First-principles data

When *CH3Cl → *CH3 + *Cl over Ir(111) is calculated with rev-vdW-DF2 (remark: this method missed its lab check; a stray imaginary mode, so a lower structure may lie near; the program warned about an electronic state), the activation barrier from the adsorbed reactant is 1.12 eV and the energy of the transition state relative to the gas-phase reactant is 0.54 eV.

When gaseous Ir(MeCp)(cod) (cod: 1,5-cyclooctadiene) is calculated with PBE0-D3(BJ), the dipole moment is 1.29 D, the HOMO energy is -5.58 eV, the calculated HOMO-LUMO gap is 5.38 eV, the zero-point energy is 775.9 kJ/mol and the standard entropy at 298 K is 486 J/(mol K).

We ran r2SCAN+rVV10 on monoclinic ZrO2, space group P21/c, with Si substituted on 6.25% of the cation sublattice (εxx = εyy = +3% referred to the polar phase's (111) plane, this phase's own lowest-energy orientation, one SQS realization, Zr30Si2O64) (remark: not checked against measurements) and found that its mean static permittivity (at fixed strain) is 22.9, its static permittivity normal to the film (at fixed strain, with its long axis at about 55° to the film's normal, its twofold axis at about 55° to the film's normal and the normal within its obtuse angle) is 20.9, its mean optical permittivity is 4.90, its lowest principal static permittivity (at fixed strain) is 18.6, its middle principal static permittivity (at fixed strain) is 23.7 and its highest principal static permittivity (at fixed strain) is 26.4.

We ran r2SCAN with HSE06 band edges on an interstitial chromium atom in zincblende ZnSe (space group F-43m) (remark: a lower state may be missing) and found that its zero phonon line (electron capture at charge +2) is 1.68 eV, its relaxation energy (electron capture at charge +2) is 0.44 eV and its emission width at 300 K (electron capture at charge +2) is 0.36 eV.

When a C atom (bonded to 3 H and C; 1.6 Å above the adsorbate-free surface's top heavy atom; one of 2 alike) of intact adsorbed GaEt3 on α-cristobalite SiO2 (101) with silanol number αOH = 4.9 nm⁻² (single silanols) (adsorbed at an areal density of 0.61/nm²) is calculated with PBEsol ΔSCF on r2SCAN+rVV10 geometries (remark: not checked against measurements), the core-level C 1s binding-energy shift (relative to C bonded to 3 H and C in gaseous GaEt3) is -0.98 eV.

We ran r2SCAN+rVV10 on Ga+Ta co-substituted HfO2 with the tetragonal P42/nmc structure (cation-site fractions: 12.5% Ga, 12.5% Ta) (zero pressure, one Hf24Ga4Ta4O64 SQS) (remark: the tetragonal cell is distorted, and is tetragonal only on average) and found that its effective coordination number of O is 2.9 and its mean bond length of O is 2.068 Å.

We ran rev-vdW-DF2 on *CH2NCCH → *CHCNCH + *H over Ru(10-11) and found that its C-H distance in the transition state (breaking bond) is 1.58 Å, its magnitude of the transition state's imaginary frequency (rigid slab) is 779 cm-1, its net Bader charge on the adsorbate in the transition state is -0.91 e and its zero-point correction to the forward barrier is -0.17 eV.

We ran r2SCAN on a Zn atom (neighbours O at 1.88, 1.88 and 1.97 Å; nearest metal Zn at 2.84 Å; 2.76 Å from the defect) at an O vacancy (charge +2; the missing O was bonded to 1 In and 3 Zn; nearest metals In at 2.1 Å, Zn at 2.3 Å, Zn at 2.5 Å, Zn at 2.8 Å and Ga at 3.4 Å) in a-InGaZnO (In:Ga:Zn = 1:1:2) (remark: not checked against measurements; a learned potential made the glass; without the cell's charged background, about 0.2 eV higher per unit of positive charge; with the core hole its sign may differ) and found that its initial-state Zn 1s binding-energy shift (relative to its element's mean in the defect-free film) is 0.77 eV and its initial-state Zn 1s binding-energy shift (relative to the same atom without the defect) is 0.99 eV.

We ran r2SCAN + T-matrix and Boltzmann transport on calcium on the gallium site in zincblende GaAs (space group F-43m) (-1 charge state, 1 × 10²⁰ defects per cm³, excluding phonon scattering by free carriers) (remark: this method missed its lab check on dopants that give free carriers; the defect's scattering is probably a little low) and found that its reduction of the lattice thermal conductivity at 300 K is 52 % and its added thermal resistivity at 300 K is 26 m K/kW.

We ran HSE06 on r2SCAN+rVV10 geometries on a parallel heterobilayer of SnS2 on HfS2 with AbC AbC stacking (bottom-up stacking notation, uppercase anions, strained into a commensurate 1×1 cell) (remark: not checked against measurements) and found that its valence band maximum relative to the vacuum above (at Γ) is -7.082 eV, its share of the valence band maximum on layer 1 from the bottom is 99 %, its share of the valence band maximum on layer 2 from the bottom is 1 %, its conduction band minimum relative to the vacuum above (at M) is -5.047 eV, its share of the conduction band minimum on layer 1 from the bottom is 67 % and its share of the conduction band minimum on layer 2 from the bottom is 33 %.

When Be-doped zinc-blende ZnO (50% of cations replaced) (zero pressure, one Zn24Be24O48 SQS) is calculated with r2SCAN+rVV10, the mean Bader charge of Zn is 1.27 e, the mean Bader charge of Be is 1.76 e and the mean Bader charge of O is -1.52 e.

We ran transition-state theory on optB88-vdW//r2SCAN+rVV10 on the reaction [C5H14NSi]* + SiH2(NEt2)2 → NEt2* + [C5H14NSi]SiH2(NEt2)* (SiH2(NEt2)2 = bis(diethylamino)silane) at a full inhibitor layer of (dimethylamino)trimethylsilane (bound by SiMe3(NMe2) → SiC5H14N* + ½ H2; 2.0 per nm²) on pristine Mo(110) (A = 1.54 nm², P = 10 Pa) (remark: not checked against measurements; from a constrained structure, not a true saddle; the final products' energy is unknown; with estimated vibrations) and found that its log10 of the net rate per site in s⁻¹, ignoring competing reactions (150 °C) is -35.8, its log10 of the net rate per site in s⁻¹, ignoring competing reactions (250 °C) is -29.6 and its log10 of the net rate per site in s⁻¹, ignoring competing reactions (350 °C) is -25.4.

When the reaction In* + 3 HCl(g) + 2 NH3(g) → In vacancy holding 3 H + InCl3(NH3)2(g) at a top In atom (originally bonded to 5 O) on clean (111) surface of bixbyite In2O3 (simulation cell with a 1.78 nm² cross-section parallel to the surface) is calculated with HSE06-D3(BJ)//r2SCAN+rVV10 (remark: not checked against measurements), the overall reaction energy per atom removed is -3.65 eV.

When an O atom (neighbours Zn at 1.95 Å (which has 4 O), Zn at 2.00 Å (4 O), Zn at 2.05 Å (4 O), In at 2.06 Å (6 O)) in low-density a-InGaZnO4 (ρ = 4.75 g/cm³) (melt-quench model no. 3, without defects, 1 eV smearing, energy calibration from the experimental ZnO peak position) is calculated with LAK with a full core hole on r2SCAN geometries (remark: not checked against measurements; a learned potential made the glass), the peak cross-section of the O K-edge absorption (1st of 5 peaks) is 0.89 Mb, the peak cross-section of the O K-edge absorption (2nd of 5 peaks) is 0.90 Mb, the peak cross-section of the O K-edge absorption (3rd of 5 peaks) is 0.66 Mb, the peak cross-section of the O K-edge absorption (4th of 5 peaks) is 0.45 Mb and the peak cross-section of the O K-edge absorption (5th of 5 peaks) is 0.40 Mb.

We ran optB86b-vdW on r2SCAN geometries on an interstitial tungsten atom in hexagonal TaN (space group P-6m2) (remark: not checked against measurements) and found that its solution energy (against bulk W) is 14.07 eV.

When a pair of neutral Co and Kr atoms in vacuum (lowest-energy electronic solution found, vs. two non-interacting atoms) is calculated with scalar-relativistic ωB97M-V (remark: not checked against measurements), the interaction energy (0.25 Å apart) is 9967.9 eV, the interaction energy (0.3 Å apart) is 6597.1 eV, the interaction energy (0.35 Å apart) is 4381.3 eV, the interaction energy (0.4 Å apart) is 3001.7 eV, the interaction energy (0.45 Å apart) is 2141.3 eV and the interaction energy (0.5 Å apart) is 1572.3 eV.

We ran r2SCAN on interstitial H next to interstitial N in wurtzite GaN (space group P63mc) (charge 0, C1 symmetry, local vibrational mode: the 8th highest of 8, in a phonon gap) (remark: its lab check passed, but had no case like this) and found that its harmonic wavenumber is 420 cm-1, its harmonic wavenumber (D in place of the defect's H) is 412 cm-1, its harmonic wavenumber (¹⁵N in place of ¹⁴N at the defect's N) is 418 cm-1 and its harmonic wavenumber (¹⁵N in place of ¹⁴N at an N 1.02 Å from the defect's H) is 412 cm-1.

We ran r2SCAN+rVV10 on one Ne atom in AlN (amorphous) (saddle-point configuration at one amorphous cell's Al5N5 ring bottleneck, nearest atom 1.32 Å from the center in the gas-free matrix, minimum penetrant–matrix distance Ne–N 2.22 Å) (remark: a learned potential made the glass; bonds of the glass change) and found that its harmonic wavenumber of the guest with the glass held still (highest mode) is 450 cm-1 and its harmonic wavenumber of the guest with the glass held still (2nd highest mode) is 260 cm-1.

We ran r2SCAN on r2SCAN+rVV10 geometries on a surface O atom (bonded to 2 H and Hf; donating an H bond to O; 0.4 Å above the adsorbate-free surface's top heavy atom) beside reacted acetic acid (split into C2H3O2 (on Hf) and H (on O)) on hydroxyl-covered monoclinic HfO2(-111) with OH densities of 2.3 nm⁻² (terminal) and 2.3 nm⁻² (bridging) (adsorbed at an areal density of 0.76/nm²) (remark: other products may be lower) and found that its Bader charge of O (ground state) is -1.33 e and its Bader charge of O (with the core hole, counting its charge) is -0.98 e.

When Co adatom on free-standing monolayer h-BN is calculated with rev-vdW-DF2 (remark: not checked against measurements), the binding energy of the free neutral atom to the sheet (positive if bound) is 0.57 eV.

We ran ωB97M-V/SMD//B3LYP-D4 with 12 explicit outer waters plus a DLPNO-CCSD(T) correction found without them on the aqueous deprotonation step [VO2(OH)2]⁻ → [VO3(OH)]²⁻ + H⁺ (remark: the same calculation in ωB97M-V/SMD missed its lab check; the method's mean absolute error on like measurements is 1.9 log units; a large T1 diagnostic) and found that its pKa at 25 °C is 8.9.

We ran r2SCAN on interstitial Si in Pd2Si (space group P-62m) (Si-Si dumbbell on Si's site, oriented about ⟨001⟩) (remark: the crystal distorts easily, so it may depend on the cell; may depend on the cell's size) and found that its relaxation volume (108-site supercell) is 15.3 Å³ and its Bader charge of the interstitial Si atom is 0.84 e.

We ran r2SCAN+rVV10//rev-vdW-DF2 on the reaction CH* → C* + H* on Ni/Si-terminated NiSi(010) (axes b < a < c) (remark: not checked against measurements) and found that its reaction energy (each species adsorbed separately) is 0.38 eV.

When MoCl5 adsorbed on a full inhibitor layer of benzotriazole (bound by benzotriazole → C6H5N3*; 2.0 per nm²) on pristine W(110) (A = 1.48 nm², P = 10 Pa) is calculated with transition-state theory on r2SCAN+rVV10 (remark: not checked against measurements; with estimated vibrations), the log10 of the equilibrium fractional coverage by the intact molecule, ignoring reactions (400 °C) is 0.0.

When an In atom (neighbours O at 2.06, 2.16, 2.20, 2.22 and 2.34 Å; nearest metal Ga at 2.97 Å; 2.31 Å from the defect) at an O vacancy (charge +1; the missing O was bonded to 2 In and 2 Zn; nearest metals In at 1.9 Å, Zn at 2.2 Å, In at 2.3 Å, Zn at 2.6 Å and In at 3.4 Å) in amorphous In-Ga-Zn oxide (In:Ga:Zn = 4:2:3) is calculated with r2SCAN (remark: not checked against measurements; a learned potential made the glass; this method's Ga and In couplings were 30 to 70% too small in two measured radicals; the isotropic part lacks core polarization; this form is never the stable one in HSE06), the isotropic ¹¹⁵In hyperfine coupling is 1133 MHz, the principal ¹¹⁵In hyperfine value (smallest in size) is 1088 MHz, the principal ¹¹⁵In hyperfine value (middle in size) is 1089 MHz and the principal ¹¹⁵In hyperfine value (largest in size) is 1222 MHz.

We ran HSE06 + one-dimensional multiphonon theory on a carbon interstitial in 4H-SiC (spin state with total moment 0 μB for defect charge +2 and 1 μB for defect charge +1) (remark: from an extrapolated curve; other routes probably dominate; such values missed their lab check badly, and real capture can be far faster) and found that its direct multiphonon capture cross-section at 300 K (electron capture at charge +2) is 1.3e-22 cm², its direct multiphonon capture cross-section at 150 K (electron capture at charge +2) is 9.5e-23 cm², its direct multiphonon capture cross-section at 450 K (electron capture at charge +2) is 4e-22 cm², its direct multiphonon capture coefficient at 300 K (electron capture at charge +2) is 2.5e-15 cm³/s and its activation energy of the capture cross-section near 300 K (electron capture at charge +2) is 0.05 eV.

When the reaction H2O + SiH2(OSiH3)2 → SiH2(OH)(OSiH3) + SiH3(OH) in aqueous solution (1 mol dm⁻³ in pure water, undissociated forms, no explicit solvent) is calculated with ωB97M-V/C-PCM//B3LYP-D4 (remark: checked against only a few measurements), the Gibbs energy of reaction at 25 °C is 3.8 kJ/mol.

When a zero-bias junction of w-Al0.75Sc0.25N(0001) with Ta-terminated TaC(111) on both sides (thickness 8 cation layers, zigzag-chain ordering of the minority cation, B1-TaC strained to the film's in-plane lattice, single domain, abrupt interfaces, P pointing from the first layer to the last) is calculated with r2SCAN+rVV10 (remark: not checked against measurements), the density of states at the Fermi level in cation plane 7 is 0.0052 per eV per cation and the density of states at the Fermi level in cation plane 8 is 0.019 per eV per cation.

We ran PBEsol ΔSCF on r2SCAN+rVV10 geometries on a Si atom (in Cl2HSi; bonded to H and 2 Cl, and to Ge of the surface) of reacted SiHCl3 (split into Cl2HSi (on Ge) and Cl (on Ge)) on bare Ge(100), with buckled dimers (p(2×2)) (coverage 0.78 per nm²) (remark: its lab check passed, but had no case like this; other products may be lower) and found that its core-level Si 2p3/2 binding energy (from the vacuum level of the adsorbate-free surface, calibrated to one measured line) is 106.34 eV.

We ran RPA@PBEsol//r2SCAN+rVV10 on ZrCl4 on an initially clean TiO2(101) surface, anatase polymorph (non-dissociative adsorption, θ = 0.86 nm⁻²) (remark: not checked against measurements) and found that its adsorption energy (negative if bound) is -2.33 eV.

In the lab, Ga3Ta (I4/mmm) shows a = 3.79, c = 8.94 Å (diffraction). We ran RPBE on TiAl3-type Ga3Ta and found that its lattice constant a is 3.862 Å and its lattice constant c is 8.819 Å.

When OH adsorbed on bare Ni(111) (coverage 1.20 per nm², intact) is calculated with RPBE, the shortest bond from adsorbate O to surface Ni is 1.99 Å.